Simulation summary

| formula | symmetry | system | method | remark | result | experiment |
|---|---|---|---|---|---|---|
| GeSi2 | P3m1 | uniaxial strain ε = -2% along [0001] | GFN1-xTB (tight binding) | - | average volume per atom 22.5 Å³ per atom | - |
| tricesium arsenide | Fm-3m | - | GW (G₀W₀@PBEsol) | - | calculated minimum direct energy gap 1.639 eV | - |
| GaTaS2Se2 | Pm | - | PET-OMat-S (machine-learned potential) | doubtful: it includes the strain energy of another functional's geometry | ΔH_f -0.64 eV atom⁻¹ | - |
| NaCoZr2F11 | C2/m | uniaxial strain ε = +1% along [010] | DFT (PBEsol) | - | largest single-site spin moment (m_max) 2.564 μ_B; uniaxial stress (tension positive) 1.250 GPa | - |
| RuNiCu2 | Cm | -2% biaxial strain in the (100) plane | DFT (PBE) | - | average volume per atom 12.0 Å³ per atom | - |
| hexagonal molybdenum monophosphide | - | (0001) in-plane biaxial strain of +2.4%, no out-of-plane cell relaxation | SevenNet-l3i5 (machine-learned potential) | - | lowest q = 0 optical phonon frequency ν_opt (minus sign if imaginary) 289.2 cm^-1 | - |
| zinc tin trioxide | R32 | - | rigid-ion Morse (force field) | - | Hill-averaged shear modulus G_H 75.57 GPa; isotropic Young's modulus in the Voigt–Reuss–Hill (VRH) scheme 195.8 GPa; C11 268.6 GPa; C12 112.8 GPa; C13 97.60 GPa; C33 285.7 GPa | - |
| ScCu2InS4 | I-4 | under biaxial strain of +0.75% in the (100) plane | DFT (PBEsol) | - | E(ε) − E(0) 0.351 meV/atom; average in-plane normal stress (+ tensile, − compressive) 0.422 GPa | - |
| ordered SnS0.5Se0.5 | Pmn2_1 | uniaxial strain ε = +0.5% along [001] | rev-vdW-DF2 | - | average volume per atom 26.1 Å³ per atom | - |
| L12 FeAu3 | - | - | PET-OMat-S (machine-learned potential) | not the ground state | polycrystalline P-wave velocity 3.039 km s⁻¹; polycrystalline shear wave velocity 0.868 km s⁻¹; Debye temperature derived from elastic moduli 115.0 K | - |
| Pb3Sn2S5 | C2/m | - | AM05 | doubtful: it includes the strain energy of another functional's geometry | ΔH_f -0.44 eV atom⁻¹ | - |
| IrCu | Cmmm | - | DFT-LDA | doubtful: it includes the strain energy of another functional's geometry | ΔH_f 0.25 eV atom⁻¹ | - |
| ordered Ge0.2Si0.8C | I-4m2 | - | DFT (PBE) | - | B_0 205 GPa | - |
| Sc3BPb | Pm-3m | +1.5% [110]/[001] shear strain | r2SCAN meta-GGA | - | near-Fermi-level density of states (DOS, window half-width ≈ 0.2 eV) 0.214 states/eV per atom; E(ε) − E(0) 0.935 meV/atom; shear stress σ_s 0.979 GPa | - |
| ordered Hg0.5Zn0.5S | P6_3mc | uniaxial strain ε = +0.75% along [1-100] | r2SCAN meta-GGA | - | average volume per atom 22.7 Å³ per atom | - |
| ordered AlSb0.25As0.5P0.25 | P-42m | at the lattice parameters of Ga4SbAs2P | DFT-LDA | - | orientationally averaged effective hole mass (harmonic average) 0.239 m0 | - |
| MnVC2 | Amm2 | - | PET-OMat-S (machine-learned potential) | - | ΔH_f 0.21 eV atom⁻¹ | - |
| Hf5Te4 | I4/m | - | r2SCAN meta-GGA | - | average volume per atom 24.1 Å³ per atom | - |
| ordered Cd0.25Hg0.75S0.5Te0.5 | Cmm2 | - | r2SCAN meta-GGA | - | density 7.027 g/cc; average distance from each atom to its closest neighbor 2.646 Å; lattice constant a 8.859 Å; b 8.861 Å; cell parameter along the c axis 6.222 Å; average nearest-neighbor distance at the 4-coordinate Hg site 2.716 Å | - |
| NaMn2InSe4 | I-42m | - | DFT (PBE) | - | average volume per atom 27.7 Å³ per atom | - |
| Au2O3Br | R-3m | at the lattice parameters of Au2O3Cl | DFT (PBEsol) | - | calculated bandgap energy 0.00 eV | - |
| ordered Zr0.5Ti0.5PdSi2 | Pm | under biaxial strain of +1% in the (100) plane | DFT (PBEsol) | - | near-Fermi-level density of states (DOS, window half-width ≈ 0.2 eV) 0.303 states/eV per atom; E(ε) − E(0) 1.396 meV/atom; average in-plane normal stress (+ tensile, − compressive) 1.586 GPa | - |
| ordered Sr0.5Ca0.5SnO3 | Imm2 | - | r2SCAN meta-GGA | - | calculated minimum direct energy gap 2.852 eV | - |
| ordered Hf0.5Ti0.5N | P-6m2 | under biaxial strain of -3% in the (11-20) plane | DFT (PBEsol) | doubtful | ⟨v_F⟩ 4.482 10⁵ m/s | - |
| Zn3SeTe2 | P-3m1 | - | MACE-MPA-0 (machine-learned potential) | without LO-TO splitting | ω_max(Γ) 135 cm^-1 | - |
| wurtzite Si0.5Ge0.5 | - | uniaxial strain ε = -1.2% along [0001] | r2SCAN meta-GGA | - | E(ε) − E(0) 1.944 meV/atom; uniaxial stress (tension positive) -2.455 GPa | - |
| VSnS4 | P-3m1 | uniaxial strain ε = -0.5% along [1-100] | optB88-vdW | - | net spin moment 0.17 μB/atom | - |
| SnGeSeTe | R3m | +3% biaxial strain in the (0001) plane | DFT (PBEsol) | - | E(ε) − E(0) 11.96 meV/atom; average in-plane normal stress (+ tensile, − compressive) 2.414 GPa | - |
| Ba2ZrTiO6 | Fm-3m | - | PET-OMAD-S+D3(BJ) (machine-learned potential) | - | average volume per atom 13.3 Å³ per atom | - |
| AlN | Fm-3m | +2% uniaxial strain along [111] | PBEsol+D3 | - | average volume per atom 8.4 Å³ per atom | unstrained AlN (P63mc): volume 10.43 Å³/atom (diffraction) |
| Ba2LiScO4 | P4/mmm | under biaxial strain of -0.5% in the (001) plane | rigid-ion Morse (force field) | - | E(ε) − E(0) 0.406 meV/atom; average in-plane normal stress (+ tensile, − compressive) -0.724 GPa | - |
| ordered In0.6Al0.4P | I-4m2 | - | LAK | - | orientationally averaged effective hole mass (harmonic average) 0.314 m0 | - |